First-principles data

When Zr4CrN5 in R-3m is calculated with TASK, the net magnetic moment is 0.22 μB per atom.
When Y4Pt3Ga intermetallic in Pmm2, orthorhombic ((001) in-plane biaxial strain of +2%) is calculated with HISS+SOC, the volume is 22.9 Å³ per atom.
Experimentally, ScSb (Fm-3m) has a volume of 24.87 Å³/atom (diffraction). We ran OFR2 on ScSb (scandium antimonide) in P63/mmc, hexagonal and found that its volume is 25.4 Å³ per atom.
We ran r2SCAN on LuSi2 in I41/amd and found that its density of states within about 0.2 eV of the Fermi level is 0.318 states/eV per atom.
As measured, TaLiO3 (R3c) has a volume of 10.57 Å³/atom (293 K, diffraction). We ran HSE06 on LiNbO3-type TaLiO3 and found that its volume is 10.5 Å³ per atom.
We ran r2SCAN on CuHg2TlSe4 (copper mercury thallium selenide) in Cm, monoclinic and found that its mean distance from the Tl site to its 4 nearest neighbours is 2.723 Å.
We ran PET-OMat-S (machine-learned potential) on Pd12AuSn3 intermetallic in P4/mmm, tetragonal (uniaxial strain ε = +2% along [001]) and found that its energy relative to the unstrained cell is 1.661 meV/atom and its uniaxial stress, positive in tension is 1.659 GPa.
When Cu3Co4Ni5 intermetallic in Pmm2, orthorhombic (pressurized to 5 GPa) is calculated with SevenNet-0 (machine-learned potential), the volume is 10.9 Å³ per atom.
We ran LDA on WSI4 in P-1, triclinic and found that its mean electron effective mass is 1.69 electron masses.
We ran r2SCAN+D4 on Kr in Fm-3m (at 1.5 GPa) and found that its volume is 37.0 Å³ per atom.
We ran HSE06 on MnFe4Pt3Pd4 intermetallic in Pmmm, orthorhombic (remark: not the ground state) and found that its density of states within about 0.4 eV of the Fermi level is 0.341 states/eV per atom, its spin polarisation near the Fermi level is -36.07 % and its largest spin moment on one atom is 4.362 μB.
We ran PBEsol on Hf3CoNi2Si3 in P3m1 and found that its volume is 16.0 Å³ per atom.
When ScCa2TaO6 (scandium calcium tantalum oxide) in Fm-3m, cubic is calculated with PBEsol, the lowest optical phonon at the zone centre (negative if imaginary) is -228.8 cm⁻¹, the mean electronic relative permittivity is 4.791, the long-wavelength refractive index (mean over directions) is 2.189 and the birefringence (extraordinary less ordinary index) is 0.000.
We ran PBEsol on Ti3Si3CN5 in P3m1, trigonal and found that its density of states within about 0.4 eV of the Fermi level is 0.270 states/eV per atom.
When CaRuC in P4/nmm is calculated with PET-OMat-S (machine-learned potential), the shear modulus (Hill average) is 30.68 GPa, the Young's modulus (Hill average) is 77.54 GPa, the elastic constant C11 is 159.1 GPa, the elastic constant C12 is 51.27 GPa, the elastic constant C13 is 23.34 GPa and the elastic constant C33 is 54.88 GPa.
We ran r2SCAN+rVV10 on C8H6BrN3O2 in P-1, triclinic (biaxially strained by +2.4% in the (001) plane, cell otherwise fixed) and found that its calculated band gap is 3.06 eV.